Simulation summary

crystal & space group & case & theory & remark & result & observed \\
\hline
NaSrLaBr6 & P3 & - & PET-MAD-S 1.6 (machine-learned potential) & - & Voigt–Reuss–Hill shear modulus 16.17 GPa; VRH-averaged elastic modulus E 41.93 GPa; elastic tensor component C11 51.18 GPa; elastic tensor component C12 22.80 GPa; elastic tensor component C13 27.24 GPa; elastic tensor component C33 52.74 GPa & - \\
MnSe (manganese selenide) & P-3m1 & under biaxial strain of +2% in the (0001) plane & rev-vdW-DF2 & doubtful: it relaxed to a cell whose proportions differ from the given one's by over 8% & volume 23.2 Å3/atom & unstrained MnSe (P63mc): volume = 24.70 Å³/atom (diffraction) \\
Y2WMoGe2C & Cm & - & SevenNet-0 (machine-learned potential) & - & Voigt–Reuss–Hill shear modulus 33.62 GPa; VRH-averaged elastic modulus E 91.80 GPa; Hill-averaged Poisson ratio 0.365; polycrystalline longitudinal sound velocity 4.507 km s⁻¹; polycrystalline transverse sound velocity 2.077 km s⁻¹; θ_D from the mean sound velocity 262.4 K & - \\
CClN & I4mm & at 2 GPa & rev-vdW-DF2 & - & strong optical absorption onset E_onset at 10 μm⁻¹ 6.068 eV; 589 nm reflectivity 8.432 %; real part of the complex refractive index at 589 nm 1.818; 589 nm extinction coefficient 0.000; real part of the complex refractive index at 193 nm 3.325; 193 nm extinction coefficient 1.569 & - \\
PbCd3SeTe3 & Pmm2 & under biaxial strain of +1% in the (001) plane & GGA-PBEsol & - & electron band mass 0.25 m_e & - \\
Au3Sn & Pmmn & - & GGA-PBEsol & - & lowest optical phonon frequency at Γ (imaginary shown as negative) 33.97 cm^-1 & - \\
W3Ag2Ni & P4/mmm & keeping the W3Ir2Ni lattice & GGA-PBEsol & - & elastic tensor component C33 394.6 GPa; elastic tensor component C44 177.4 GPa; Hill-averaged Poisson ratio 0.356; polycrystalline longitudinal sound velocity 5.135 km s⁻¹; polycrystalline transverse sound velocity 2.426 km s⁻¹; θ_D from the mean sound velocity 336.0 K & - \\
Ta2NbPO10 & Cm & - & GGA-PBEsol & - & mass per unit volume 6.676 g/cm^3; mean nearest-neighbour (NN) spacing 1.777 angstrom; lattice constant a 7.096 angstrom; lattice parameter b 7.182 angstrom; unit cell dimension c 7.065 angstrom; lattice angle β of the conventional cell 116.8 ° & - \\
Pb3ZnS4 & Pmn21 & - & PET-MAD-S 1.6 (machine-learned potential) & - & volume 25.4 Å3/atom & - \\
ordered CsK0.5Rb0.5Se3 & Cm & - & GGA-PBEsol & doubtful & average electronic part of the relative permittivity 6.542; polarization-averaged long-wavelength refractive index 2.558 & - \\
RuGaCl6 & R-3 & under biaxial strain of -3% in the (0001) plane & CHGNet 0.3.0 (machine-learned potential) & - & energy relative to the unstrained structure 3.734 meV atom⁻¹; average of the two in-plane principal stresses (tension taken as positive) -1.016 GPa & - \\
C18H16N4O2 & P-1 & - & HSE06+D3(BJ) & - & calculated direct band gap 2.410 eV; directionally averaged hole effective mass (harmonic mean) 4.431 m_e & - \\
BaMg5Ga2 & Immm & - & MGGAC & - & near-Fermi-level density of states (DOS, window half-width ≈ 0.2 eV) 0.386 states/eV per atom & - \\
MnRhSi2 & P21 & on the lattice of MnCoSi2 & GGA-PBEsol & - & mean nearest-neighbour (NN) spacing 2.263 angstrom; mean distance d_avg of the 13 nearest atoms from the Rh site 2.544 angstrom & - \\
TiTaRe3 & Fmm2 & under biaxial strain of -2.4% in the (001) plane & r²SCAN & - & near-Fermi-level density of states (DOS, window half-width ≈ 0.2 eV) 0.548 states/eV per atom; energy relative to the unstrained structure 28.10 meV atom⁻¹; average of the two in-plane principal stresses (tension taken as positive) -12.51 GPa & - \\
TiMoCr2N4 & Pmm2 & at 4.5 GPa & GGA-PBEsol & - & 589 nm reflectivity 59.59 %; real part of the complex refractive index at 589 nm 2.944; 589 nm extinction coefficient 3.686; real part of the complex refractive index at 193 nm 2.304; 193 nm extinction coefficient 2.003 & - \\
NbMnRuGa & F-43m & under biaxial strain of -3% in the (001) plane & GGA-PBEsol & - & atomic orbital magnetic moment (most magnetic element) 0.036 Bohr magnetons; energy relative to the unstrained structure 23.91 meV atom⁻¹; average of the two in-plane principal stresses (tension taken as positive) -9.152 GPa & - \\
Lu3Cu3SeS5 & P31m & strained +4.5% in shear between [1-100] and [11-20] & r²SCAN & doubtful & electron band mass 0.68 m_e & - \\
Sc3CuPt & P2/m & - & r²SCAN & - & near-Fermi-level density of states (DOS, window half-width ≈ 0.2 eV) 0.776 states/eV per atom & - \\
TlGaSTe & P3m1 & under biaxial strain of +3% in the (0001) plane, other dimensions fixed & HSE06+D3(BJ) & - & calculated VBM–CBM gap 0.00 eV & - \\
AgGaO2 (silver gallium oxide) & P3m1 & - & MACE-MPA-0 (machine-learned potential) & without LO-TO splitting & highest phonon wavenumber at q = 0 (without LO–TO splitting) 559 cm^-1 & AgGaO2 (3-layer polytype, R-3m): highest zone-centre phonon = 674 cm⁻¹ (powder, Raman) \\
Fe11Si & Cmmm & at 3 GPa & SevenNet-0 (machine-learned potential) & - & volume 11.3 Å3/atom & - \\
KNbO3 (potassium niobate) & Pm-3m & at 8 GPa & MVS & - & calculated VBM–CBM gap 2.16 eV & - \\
URuGa & P-62m & - & r²SCAN & - & near-Fermi-level density of states (DOS, window half-width ≈ 0.2 eV) 1.031 states/eV per atom; spin polarization around the Fermi energy 29.40 %; largest single-site spin moment (m_max) 1.963 Bohr magnetons & - \\